Computed values

compound & symmetry & system & functional & calculated band-gap energy [eV] & experimental value \\
\hline
Hg1 Mg2 S4 Zn1 & Cm & +3% equibiaxial strain in (010), other strain components zero & hybrid DFT (HSE06) & 2.16 & - \\
strontium metaniobate (SrNb2O6) & P-31m & -2.4% equibiaxial strain in (0001), other strain components zero & vdW-DF2 & 3.85 & unstrained SrNb2O6 (P21/c): band gap 4.18 eV (powder, UV-vis diffuse reflectance absorption edge) \\
Hg2 Mg1 S3 & Cc & - & M06-HF & 6.17 & - \\
Cd1 K1 Na1 S4 Sn1 & I-4 & ordered, space group I-4, 100% unlike pairs & DFT-PBEsol & 1.92 & - \\
Pb4 Sc5 & C2/m & - & hybrid DFT (HSE06) & 0.00 & - \\
Rh1 Sn4 & P3121 & P = 0.5 GPa & HISS & 0.00 & - \\
Hf1 Ni3 P4 Pd1 Ti2 & Pm & P = 4 GPa & hybrid DFT (HSE06) & 0.00 & - \\
Al1 Co1 Ir1 Mn1 & P4/nmm & +0.8% uniaxial deformation along [001] & hybrid DFT (HSE06) & 0.00 & - \\
O8 V2 W1 & P1 & ordered, space group Cm, 20% unlike pairs & r2SCANh & 2.25 & - \\
Al2 Ba1 Hf1 O6 & I-42m & - & DFT-PBEsol & 3.44 & - \\
As1 Sb5 & Cm & (001) plane strained biaxially by -1.6% & r2SCAN+D3(BJ) & 0.00 & - \\
Cr1 Mo1 N4 V2 & P-3m1 & (0001) plane strained biaxially by +2% & DFT (LDA) & 0.00 & - \\
Ag2 As2 Ba1 Ca1 & P-3m1 & -1.5% uniaxial deformation along [11-20] & GW (G0W0 from HSE06) & 0.46 & - \\
ordered YTe0.5S0.5 & P63/mmc & - & hybrid DFT (HSE06) & 0.00 & - \\
Al1 In1 O2 Sr6 & Fm-3m & (001) plane strained biaxially by +1.5% & r2SCAN-L & 0.00 & - \\
C6H18Cr2N12 & R-3 & +1.6% uniaxial strain along [1-100], other dimensions held & hybrid DFT (HSE06) & 4.71 & - \\
Au1 Ge1 In1 Se4 & I-4 & lattice parameters set to AgInGeSe4 values & GAM & 0.51 & - \\
C28H20N2O2S2 & P21/c & at 0.5 GPa & PBEsol+D3(BJ) & 1.15 & - \\
A15 tungsten & - & - & AM05 & 0.00 & band gap 0 eV (β, a metal, no gap) \\
Al4 Co5 Ni1 Ti2 & I4/mmm & - & HSE12s & 0.00 & - \\
Ba1 Rb2 S4 Zn2 & P-1 & ordered, space group P-1, 50% unlike pairs & DFT-PBEsol & 1.88 & - \\
carbon dioxide (CO2) & Pa-3 & - & GW (G0W0 from PBE) & 10.73 & - \\
Al5 Ir1 Ni3 Ru1 & Cm & - & vdW-DF-C09 & 0.00 & - \\
Mg2CdZnO4 & P3m1 & +1.2% biaxial strain in the (0001) plane & evGW@r2SCAN & 2.94 & - \\
Ga2 Ge2 S5 & P-3m1 & -3.6% equibiaxial strain in (0001), other strain components zero & r2SCAN+rVV10 & 0.00 & - \\
Al1 Ir2 Sn1 Zr2 & P-6m2 & - & hybrid DFT (HSE06) & 0.00 & - \\
Ir2 Mg1 Sc4 & R-3m & - & DFT (r2SCAN) & 0.00 & - \\
CdZn5Se4Te2 & P31m & - & hybrid DFT (HSE06) & 1.87 & - \\
scandium oxide (Sc2O3) & P63mc & P = 12 GPa & mBEEF & 2.30 & Sc2O3 (Ia-3) at ambient pressure: band gap 6.0 eV (approximate) \\
discandium carbide (Sc2C) & P-3m1 & P = 4 GPa & hybrid DFT (HSE06) & 0.00 & - \\
Ba5 O1 Sb2 Te1 & P4/mmm & - & r2SCAN0 & 1.90 & - \\
C4H6N4O3S2 & P-1 & - & HSEsol & 4.39 & - \\